First-principles data

[DFT (r2SCAN)] GdZnGe in P63/mmc: maximum local magnetic moment = 7.12 μB, magnetization = 0.00 T, magnitude of the spin polarisation of the Fermi-level density of states = 0.00 %, min(E_non-FM) − E_FM = -8 meV per magnetic atom
[DFT (r2SCAN)] Ca6Rh2In in Immm: maximum local magnetic moment = 0.06 μB, magnetization = 0.00 T, magnitude of the spin polarisation of the Fermi-level density of states = 0.00 %
[r2SCAN+U] C2FeMgO6 in R-3 (remark: the magnetic order is undecided): maximum local magnetic moment = 3.51 μB, magnetization = 0.00 T, min(E_non-FM) − E_FM = 0.0 meV per magnetic atom
[DFT (r2SCAN)] chromium thiobromide (CrSBr) in F-43m: maximum local magnetic moment = 2.82 μB, magnetization = 0.52 T, min(E_non-FM) − E_FM = 2 meV per magnetic atom [expt.: CrSBr (Pmmn): ordered moment = 3.09 μB (for Cr, at 1.8 K, by neutron diffraction, on a powder); CrSBr (orthorhombic layered van der Waals, Pmmn): saturation moment per atom = 0.9167 μB (single crystal, in a saturating field, magnetization)]
[DFT (r2SCAN)] Co7Ta6 in R-3m: maximum local magnetic moment = 1.69 μB, magnetization = 0.00 T, magnitude of the spin polarisation of the Fermi-level density of states = 0.00 %, min(E_non-FM) − E_FM = -14 meV per magnetic atom
[DFT (r2SCAN)] Co5FeMn6 in Immm: maximum local magnetic moment = 3.18 μB, magnetization = 1.89 T, magnitude of the spin polarisation of the Fermi-level density of states = 88 %
[DFT (r2SCAN)] CoOsS4 in P2_1/c: maximum local magnetic moment = 1.18 μB, magnetization = 0.13 T, magnitude of the spin polarisation of the Fermi-level density of states = 97 %, min(E_non-FM) − E_FM = 29 meV per magnetic atom
[r2SCAN+U] CrO6TeY in P-31c: maximum local magnetic moment = 2.42 μB, magnetization = 0.00 T, min(E_non-FM) − E_FM = -5 meV per magnetic atom
[DFT (r2SCAN)] Mn6Si2B in P-62m: maximum local magnetic moment = 2.65 μB, magnetization = 1.50 T
[r2SCAN+rVV10] CCoTm in P4_2/mmc (remark: 4f moments left out): maximum local magnetic moment = 1.29 μB, magnetization = 0.00 T, magnitude of the spin polarisation of the Fermi-level density of states = 0.00 %, min(E_non-FM) − E_FM = -56 meV per magnetic atom
[DFT (r2SCAN)] CaFeTeO6 in P312: maximum local magnetic moment = 1.66 μB, magnetization = 0.21 T
[DFT (r2SCAN)] O4RuTa in C2/m (remark: the magnetic order is undecided): maximum local magnetic moment = 0.60 μB, magnetization = 0.00 T, magnitude of the spin polarisation of the Fermi-level density of states = 0.00 %, min(E_non-FM) − E_FM = -2 meV per magnetic atom
[DFT (r2SCAN)] Mn2Ga3 in P4/m: maximum local magnetic moment = 3.42 μB, magnetization = 0.00 T, magnitude of the spin polarisation of the Fermi-level density of states = 0.00 %, min(E_non-FM) − E_FM = -84 meV per magnetic atom
[r2SCAN+U+rVV10] CaCoF6 in R-3 (remark: the magnetic order is undecided): maximum local magnetic moment = 0.89 μB, magnetization = 0.12 T, min(E_non-FM) − E_FM = 0.0 meV per magnetic atom
[DFT (r2SCAN)] NbO4Ru in Cmmm (remark: the magnetic order is undecided): maximum local magnetic moment = 0.74 μB, magnetization = 0.20 T, magnitude of the spin polarisation of the Fermi-level density of states = 72 %, min(E_non-FM) − E_FM = 3 meV per magnetic atom
[DFT (r2SCAN)] Mg3Sc4Zn in P4/mmm (remark: the magnetic order is undecided): maximum local magnetic moment = 0.24 μB, magnetization = 0.00 T, magnitude of the spin polarisation of the Fermi-level density of states = 0.00 %, min(E_non-FM) − E_FM = 0.0 meV per magnetic atom